When MoNbAl2 [P4/mmm] is calculated with r2SCAN+rVV10, the DOS within ~0.2 eV of EF is 0.591 states/eV per atom, the avg. Fermi velocity vF is 5.779 10⁵ m/s, the unscreened plasma energy averaged over polarisation directions is 6.762 eV, the ωp (basal plane) is 6.915 eV, the ħω_p,c is 6.446 eV and the orientationally averaged ρλ figure of merit is 7.972 10⁻¹⁶ Ω m².
When Cu₂ScBaGe₂ [P3̄m1, trigonal] is calculated with PBEsol, the room-temperature resistivity is 32 uOhm cm.
We ran PBEsol on Na₂KH₃ [Immm, orthorhombic] and found that its cell volume per atom is 17 Å³ per atom.
We ran PET-MAD-S 1.6 (machine-learned potential) on Zn₂Ba₂AsSbF₂ [P4mm, tetragonal] and found that its C44 is 32.06 GPa, its Poisson's ratio (Voigt–Reuss–Hill average) is 0.268, its polycrystalline longitudinal sound velocity is 3.780 km/s, its polycrystalline transverse sound velocity is 2.129 km/s and its ΘD (elastic) is 248.8 K.
We ran vdW-DF3-opt1 on AlGaNP [P4̄m2, tetragonal] and found that its cell volume per atom is 15 Å³ per atom.
We ran PBEsol on HSE06 bands + spin-orbit coupling on ordered In₀.₇₅Ga₀.₂₅N [I4̄2m, tetragonal] (remark: doubtful) and found that its mobility of electrons parallel to the c axis at T = 300 K is 3163 cm2/V·s, its cross-plane electron mobility (normal to the strained plane, 300 K) is 3163 cm2/V·s, its hole mobility parallel to c at T = 300 K is 64.33 cm2/V·s and its mobility of holes along the normal to the strained plane at T = 300 K is 64.33 cm2/V·s.
When Ga3AlN2As2 [Fmm2] is calculated with PBEsol, the DOS within ~0.2 eV of EF is 0.177 states/eV per atom.
When Al₄W₂Nb₃Ti₃ [I4/mmm, tetragonal] is calculated with HSE12s, the DOS within ~0.4 eV of EF is 0.462 states/eV per atom and the highest phonon frequency at q = 0 for the cell used in the calculation is 349.5 cm^-1.
We ran r2SCAN on Ba₃As₂P₄N₈O₆ [P1̄, triclinic] and found that its formation energy from the elements is -1.5 eV atom⁻¹.
We ran HISS+SOC on AgAsO₃ [C2/m, monoclinic] (remark: doubtful) and found that its directional harmonic mean hole mass ⟨1/mh*⟩⁻¹ is 1.111 m_0.
We ran PET-MAD-S 1.6 (machine-learned potential) on CdTe (cadmium telluride) and found that its cell volume per atom is 35 Å³ per atom. When CdTe (F-43m) is measured, the volume is 34.01 Å³/atom (diffraction).
When FeZr₃O [Pm3̄m, cubic] is calculated with AM05+SOC (remark: not the ground state), the net magnetization is 0.5 μB per atom.